Crystal & Symmetry & Method & Volume [Å³/atom] & measured \\
\hline
Sn$_{2}$Ag$_{2}$La & I4/mmm, tetragonal & DFT (r2SCAN) & 24.7 & - \\
BePtGe & C222$_{1}$, orthorhombic & DFT (r2SCAN) & 14.5 & - \\
CsF$_3$HgPb & P4mm & DFT (r2SCAN) & 25.1 & - \\
CsRb2Ag3As2 & R-3m & r²SCAN+rVV10 & 29.8 & - \\
Ti$_{2}$CN & P6$_{3}$/mmc, hexagonal & DFT (r2SCAN) & 10.0 & - \\
ZrTc2Sn & Fm-3m & DFT-PBE & 17.4 & - \\
Cr$_{3}$C$_{2}$ & Cmcm, orthorhombic & DFT-PBEsol & 8.7 & Cr3C2 (Pnma): volume 8.98 Å³/atom (diffraction) \\
Co$_{2}$LaH$_{6}$ & Cmmm, orthorhombic & DFT (r2SCAN) & 8.6 & - \\
Bi3SI3 & P21/m & r²SCAN+rVV10 & 38.7 & - \\
BSeBr & P2$_{1}$/c, monoclinic & r²SCAN+D4 & 26.1 & - \\
Bi$_{5}$HfCa$_{3}$ & P6$_{3}$/mcm, hexagonal & r²SCAN+rVV10 & 28.8 & - \\
Nb4WRe2Ru & I4/mmm & DFT (r2SCAN) & 16.3 & - \\
K$_{4}$TeS$_{2}$ & R$\bar{3}$m, rhombohedral & r²SCAN+rVV10 & 33.0 & - \\
CsOH & Cmc2$_{1}$, orthorhombic & r²SCAN+rVV10 & 17.8 & - \\
Ba$_{2}$ThS$_{6}$ & P4$_{2}$/nmc & r²SCAN+rVV10 & 26.9 & volume 26.68 Å³/atom (100 K, diffraction) \\
AuCs$_{7}$C$_{58}$ & P2/m, monoclinic & DFT-PBEsol & 14.1 & - \\
BiLaO$_{2}$Br$_{2}$ & P2$_{1}$/m, monoclinic & r²SCAN+D4 & 21.7 & - \\
AgHgPS4 & Pc & DFT (r2SCAN) & 22.3 & - \\
BeRa$_{2}$F$_{6}$ & Fm$\bar{3}$m, cubic & DFT (r2SCAN) & 14.8 & - \\
Ni3InN & Pm-3m & DFT (r2SCAN) & 11.3 & - \\
ThAl2 & P6/mmm & DFT-PBEsol & 22.8 & volume 23.13 Å³/atom (diffraction) \\
InPb$_{2}$S$_{2}$Cl & P3m1, trigonal & r²SCAN+rVV10 & 28.0 & - \\
K3Lu2Zn5Ge5 & P-6m2 & DFT (r2SCAN) & 24.0 & - \\
AuCaP & P6$_{3}$/mmc, hexagonal & DFT (r2SCAN) & 20.9 & volume 20.47 Å³/atom (diffraction) \\